[vdW-DF] NbTiHfN3 [Imm2]: calculated band gap = 0.00 eV
[MACE-MPA-0+D3(BJ) (machine-learned potential)] NbPb2ScO6 [Amm2], neutral Pb vacancy, 30-atom supercell, elemental reference states: formation energy E_f = 3.52 eV
[PBEsol] hafnium silicate(110) [F-43m], 11.6 Å thick film: electron affinity χ = 4.55 eV
[PBE] anatase hafnia [I41/amd], Nb on the Hf site, substituted fraction x = 1/10: unit-cell edge length a = 4.009 Å, c-axis lattice parameter = 10.52 Å, average bond length at the dopant site (6 nearest neighbors) = 2.064 Å, relative variation of the volume per atom = -0.341 %
[PBE] cubic sodium selenoantimonate: E_f = -0.73 eV/atom
[HSE06@PBE] niobium(V) oxide(010) [Pmmn], 19.3 Å thick film: calculated minimum direct energy gap = 3.930 eV [observed: bulk Nb2O5 (orthorhombic, Pbam): band gap = 3.5 eV]
[LDA] B1 hafnium nitride(001), 11.2 Å thick film: D(E) averaged from about 0.2 eV below to about 0.2 eV above EF = 0.322 states/eV per atom
[r2SCAN+rVV10] Sn2RbAsBr2 [P-6m2], Se on the Br site, substituted fraction x = 1/8 (remark: doubtful): substitution energy = 0.99 eV
[r2SCAN] cubic cadmium fluoride: atomic volume = 13.0 A^3/atom [observed: volume = 13.03 Å³/atom (diffraction)]
[PBE+D3(BJ)] ordered MoS1.25Se0.75 [P3m1], In on the Mo site (site 1 of 4), substituted fraction x = 1/12: unit-cell edge length a = 3.228 Å, c-axis lattice parameter = 24.63 Å, average bond length at the dopant site (6 nearest neighbors) = 2.671 Å, relative variation of the volume per atom = 1.989 %
[PBEsol] ordered Sn0.25Si0.25Ge0.5(110) [I-42d], 6.3 Å thick hydrogen-passivated film (remark: doubtful: it includes the strain energy of another functional's geometry): surface energy γ relative to the bulk crystal and gas-phase H2 = 0.347 J/m^2
[PBE] NbSiAs(100) [P4/nmm], 5.3 Å thick film: surface energy σ = 1.92 J/m^2